- monoclinic Te₃SeO₁₂ in P2: DFT-HSE06 (remark: doubtful: it includes the strain energy of another functional's geometry) mixing energy relative to TeO₃ and SeO₃ in the Pnna structure 8.027 meV/atom
- tetragonal ordered Ge₀.₅Sn₀.₅S₂ in I4̄: DFT-r2SCAN volumetric mass density 3.352 g/cm^3, average nearest-neighbor distance 2.253 Å, lattice constant a 5.799 Å, c lattice constant 9.417 Å, average of the 4 shortest interatomic distances from the Sn site 2.417 Å
- cubic ZnLiP in F4̄3m, (111)-plane biaxial strain: -1%: DFT-PBEsol cell volume per atom 14.9 Å^3/atom; vs experiment: unstrained ZnLiP (F-43m): volume 16.08 Å³/atom (diffraction)
- Mg2NF in I41/amd: GW (G0W0@PBEsol) theoretical minimum direct band gap 4.104 eV
- rhombohedral Be₂HgCd₂Te₅ in R3m: vdW-DF-cx hole conductivity effective mass (directional harmonic mean) 0.209 m₀
- HfSi5C4Ge2 in P3m1: PET-MAD-S 1.6 (machine-learned potential) heat of formation 0.12 eV per atom
- TiSnO4 in I41/amd, on the lattice of HfSnO4: BEEF-vdW theoretical minimum direct band gap 2.122 eV
- trigonal Hf₂N₂S in P3̄m1, +0.75% uniaxial deformation along [0001]: DFT-HSE06 theoretical minimum direct band gap 2.821 eV